DFT results

According to PET-OMAD-S (machine-learned potential), ordered In₀.₈Al₀.₂P₀.₄As₀.₆ (Cm) has an average volume per atom of 25.9 A^3/atom.

According to MACE-MPA-0 (machine-learned potential), Ga2AlP3 (Cc) has an average volume per atom of 21.0 A^3/atom.

At the PBE level, orthorhombic tungsten monophosphide shows an average volume per atom of 14.6 A^3/atom. Experimentally, it has a volume of 14.39 Å³/atom (diffraction).

At the PBE level, ordered In₀.₅Ga₀.₂₅Al₀.₂₅As (Pmm2) shows an average volume per atom of 26.5 A^3/atom.

According to PBE, xenotime YPO4 (I41/amd) has an average volume per atom of 12.2 A^3/atom. In the lab, it shows a volume of 11.90 Å³/atom (diffraction).

At the PBEsol level, ordered Mo₀.₅W₀.₅Si₂ (Cmmm) shows an average volume per atom of 13.3 A^3/atom.

At the PET-OMAD-S+D3(BJ) (machine-learned potential) level, InGa3As4 (P3m1) shows an average volume per atom of 23.3 A^3/atom.

According to PET-OMat-S (machine-learned potential), copper indium selenide (CuInSe₂) (R3m) has an average volume per atom of 25.3 A^3/atom. Experiment gives CuInSe2 (I-42d) a volume of 24.30 Å³/atom (293 K, diffraction).

According to PBEsol, YSc₃In₂P₂N₄ (C2/m) has an average volume per atom of 14.9 A^3/atom.

At the PBEsol level, hexagonal nickel monotelluride shows an average volume per atom of 17.7 A^3/atom. As measured, NiTe (P63/mmc) has a volume of 18.15 Å³/atom (diffraction).

According to PBE, ilmenite cadmium metastannate (R3̄) has an average volume per atom of 13.6 A^3/atom.

According to MACE-MPA-0 (machine-learned potential), ZrLiSiAs (P4/nmm) has an average volume per atom of 16.8 A^3/atom.

At the LDA level, CaCdBr₄ (P2/m) shows an average volume per atom of 28.5 A^3/atom.

According to PET-OMat-S (machine-learned potential), HfTaC₂ (P4/mmm) has an average volume per atom of 11.8 A^3/atom.

At the PBEsol level, PbCrO4 (Cmmm) shows an average volume per atom of 11.7 A^3/atom. When PbCrO4 (P21/c) is measured, the volume is 14.62 Å³/atom (diffraction).

According to BLYP, Ti₃Ta₂Ru₅ (P2/m) has an average volume per atom of 15.8 A^3/atom.

At the PET-OMAD-S (machine-learned potential) level, SnCSi₁₀ (C222) shows an average volume per atom of 18.8 A^3/atom.

According to PBEsol, Sc₂InN₃ (C2/m) has an average volume per atom of 11.7 A^3/atom.

According to PBE, NaI (Fm-3m) has an average volume per atom of 34.8 A^3/atom. Experimentally, NaI (Fm-3m) has a volume of 33.90 Å³/atom (diffraction).

At the PET-MAD-S 1.6 (machine-learned potential) level, Ta₃Ti (Cmmm) shows an average volume per atom of 17.9 A^3/atom.

According to PET-OMat-S (machine-learned potential), Al₅GaAs₂Sb₄ (C2) has an average volume per atom of 27.9 A^3/atom.

According to PBEsol, BiSbP₂O₁₀ (P1̄) has an average volume per atom of 13.5 A^3/atom.

According to PBE+D3, smithsonite (ZnCO3) (R-3c) has an average volume per atom of 9.7 A^3/atom. As measured, it has a volume of 9.39 Å³/atom (diffraction).

According to PET-MAD-S 1.6 (machine-learned potential), ordered Ga₀.₅Al₀.₅As₀.₅P₀.₅ (I2₁2₁2₁) has an average volume per atom of 21.6 A^3/atom.